{"compound": "tetragonal BiOCl", "space_group": "P4/nmm", "system": "at 6 GPa", "method": "PBE+D3(BJ)", "atomic volume [Å³ per atom]": 17.2, "experiment": "BiOCl (P4/nmm) at ambient pressure: volume = 18.59 Å³/atom (diffraction)"}